B2 TiRu by PET-OMat-S (machine-learned potential) (remark: without LO-TO splitting) => highest-frequency Γ mode without LO–TO splitting 214 1/cm
Ba1 Bi3 [Pm-3m] by DFT-PBEsol (remark: without LO-TO splitting) => highest-frequency Γ mode without LO–TO splitting 113 1/cm
Ni3Sn2Te2 [R-3m] by DFT-PBEsol (remark: without LO-TO splitting) => highest-frequency Γ mode without LO–TO splitting 288 1/cm
Cd1 Na1 Si1 [P4/nmm] by PET-MAD-S 1.6 (machine-learned potential) (remark: without LO-TO splitting) => highest-frequency Γ mode without LO–TO splitting 220 1/cm
Mo1 Ta1 W2 [P4/mmm] by PET-OMAD-S (machine-learned potential) (remark: without LO-TO splitting) => highest-frequency Γ mode without LO–TO splitting 228 1/cm
α-AlH<sub>3</sub>, pressure: 3 GPa by DFT-PBEsol (remark: without LO-TO splitting) => highest-frequency Γ mode without LO–TO splitting 1953 1/cm
Ag1 Bi1 S2 [R-3m] by DFT-PBEsol (remark: without LO-TO splitting) => highest-frequency Γ mode without LO–TO splitting 251 1/cm
CsCl-type SbIn [Pm-3m] by DFT-r2SCAN (remark: without LO-TO splitting) => highest-frequency Γ mode without LO–TO splitting 68 1/cm; vs observed: SbIn (zinc blende, F-43m): highest zone-centre phonon = 180 cm⁻¹ (Raman spectroscopy)
CrB-type CaSi by DFT-PBEsol (remark: without LO-TO splitting) => highest-frequency Γ mode without LO–TO splitting 382 1/cm; vs observed: CaSi (Cmcm): highest zone-centre phonon = 355.9 cm⁻¹ (film, micro-Raman at room temperature)
C4 Hf1 Ta3 [I4/mmm] by PET-OMAD-S (machine-learned potential) (remark: without LO-TO splitting) => highest-frequency Γ mode without LO–TO splitting 662 1/cm
Al2 C1 N1 Nb4 [P-3m1] by DFT-r2SCAN (remark: without LO-TO splitting) => highest-frequency Γ mode without LO–TO splitting 652 1/cm
delafossite CuAlO<sub>2</sub> [R-3m], pressure: 4 GPa by DFT-PBEsol (remark: without LO-TO splitting) => highest-frequency Γ mode without LO–TO splitting 772 1/cm; vs observed: CuAlO2 (delafossite 3R, R-3m) at ambient pressure: highest zone-centre phonon = 773 cm⁻¹ (powder, 300 K, Raman spectroscopy)